Computed values

r2SCAN meta-GGA run on intermetallic Rh3In4 (No. 166), neutral point defect In_i, supercell of 28 atoms finished: largest displacement magnitude among host-lattice atoms = 3.015 Å
r2SCAN meta-GGA run on CdHgS2 (R3m), (11-20) surface, 6.2 Å film finished: average distance from each atom to its closest neighbor = 2.487 Å, distance between the top and bottom atomic planes of the slab = 4.500 Å, min. internuclear distance = 2.452 Å
DFT (PBEsol) run on cesium potassium selenide CsKSe5 (No. 8), neutral point defect v_Se (site 2 of 3), supercell of 28 atoms finished: mean radial displacement of the defect's first coordination shell (positive outward) = 0.157 Å, largest displacement magnitude among host-lattice atoms = 0.425 Å
r2SCAN meta-GGA run on HfNb2TiO8 (Cmm2), Pd substituting for Ti, 1 in 4 finished: a = 6.752 Å, b = 6.796 Å, lattice constant c = 6.222 Å, average of the 6 shortest interatomic distances from the doping site = 2.324 Å, relative variation of the volume per atom = 1.106 %
r2SCAN meta-GGA run on hafnium indium telluride Hf2InTe4 (No. 10), point defect Ti_Hf (site 1 of 2), sublattice concentration 1/8 finished: a = 6.926 Å, b = 4.010 Å, lattice constant c = 8.556 Å, average of the 6 shortest interatomic distances from the doping site = 2.848 Å, relative variation of the volume per atom = -0.550 %
vdW-DF-cx run on BiInS3 (Pnma), Cd substituting for Bi, 1 in 8 (remark: doubtful: it includes the strain energy of another functional's geometry) finished: substitution energy E_sub = 1.20 eV
HISS run on lead cadmium sulfide Pb4CdS5 (No. 87), (001) facet, film thickness 8.8 Å finished: calculated band gap = 2.04 eV
HSE06 hybrid DFT run on CdZn3S3Se (P3m1), neutral Cd-on-Zn antisite (next to 1 S and 3 Se), 32-atom cell finished: calculated largest E_g near the Fermi energy = 2.353 eV, calculated energy gap between occupied and unoccupied states = 2.353 eV
DFT (PBEsol) run on silver copper tin selenide Ag2CuSnSe4 (No. 82), neutral point defect v_Sn, 32 atoms per supercell, pure elements as reference finished: defect formation enthalpy ΔH_f = 3.44 eV
HSE06 hybrid DFT run on ordered In0.25Ga0.75N (No. 25), point defect P_N (next to 2 Ga and 2 In), sublattice concentration 1/16 finished: calculated largest E_g near the Fermi energy = 1.485 eV, calculated energy gap between occupied and unoccupied states = 1.485 eV; vs measured: In0.25Ga0.75N (alloy, wurtzite, P63mc): band gap 2.71 eV (film, spectroscopic ellipsometry)
r²SCAN+rVV10 run on WAl (Fd-3m), (110) surface, 8.8 Å film (remark: doubtful: it includes the strain energy of another functional's geometry) finished: surface formation energy = 2.62 J/m^2
r2SCAN meta-GGA run on ruthenium boride Ru2B3 (No. 194), point defect Cr_Ru, sublattice concentration 1/16 finished: a = 2.893 Å, lattice constant c = 12.79 Å, average of the 7 shortest interatomic distances from the doping site = 2.135 Å, relative variation of the volume per atom = -0.877 %
r2SCAN meta-GGA run on intermetallic PtCu8 (No. 139) finished: a = 7.680 Å, lattice constant c = 3.653 Å
DFT (PBEsol) run on niobium nickel phosphide NbNi4P2 (No. 136), (001) facet, film thickness 7.0 Å finished: surface formation energy = 2.34 J/m^2
DFT (PBEsol) run on Cs2UO4 (I4/mmm), (100) surface, 6.5 Å film finished: CBM depth below vacuum = 2.64 eV
rVV10 run on Li3NbO4 (Pmn21) finished: calculated largest E_g near the Fermi energy = 5.418 eV, calculated energy gap between occupied and unoccupied states = 5.418 eV